Computed values

When tetragonal strontium titanium oxide (space group I4/mcm, No. 140) is calculated with HSE06, the cell volume per atom is 11.8 Å³ per atom. As measured, it has a volume of 11.84 Å³/atom (diffraction). When CsAgH₄N₂ (space group Pm, No. 6) is calculated with PET-OMAD-S (machine-learned potential), the cell volume per atom is 13.1 Å³ per atom. When AlO (aluminum(II) oxide) (space group Immm, No. 71) is calculated with PBEsol, the cell volume per atom is 12.5 Å³ per atom. We ran r2SCAN on KNa2POS3 (space group Cm) and found that its cell volume per atom is 22.0 Å³ per atom. When Mg₄Cd₂Te₃S₃ (space group P1, No. 1) is calculated with r2SCAN+D3(BJ)-ATM, the cell volume per atom is 28.1 Å³ per atom. When HfTiN₂S (space group I4mm, No. 107) is calculated with SCAN+rVV10, the cell volume per atom is 18.0 Å³ per atom. We ran WC on Pt₂CuZn (space group Pmmm, No. 47) and found that its cell volume per atom is 13.7 Å³ per atom. When MgHg2Se3 (space group Cmc21) is calculated with LDA, the cell volume per atom is 27.4 Å³ per atom. When ordered Ga₀.₂Al₀.₈P (space group Imm2, No. 44) is calculated with PBEsol, the cell volume per atom is 20.4 Å³ per atom. We ran r2SCAN-L on Hf2CoZnGe2 (space group P3m1) and found that its cell volume per atom is 16.0 Å³ per atom. We ran HSE06 on ZrCoSi (space group P4/nmm) and found that its cell volume per atom is 14.7 Å³ per atom. We ran HSE06 on ordered Rb₀.₅Cs₀.₅ZnAs (space group P3̄m1, No. 164) and found that its cell volume per atom is 30.1 Å³ per atom.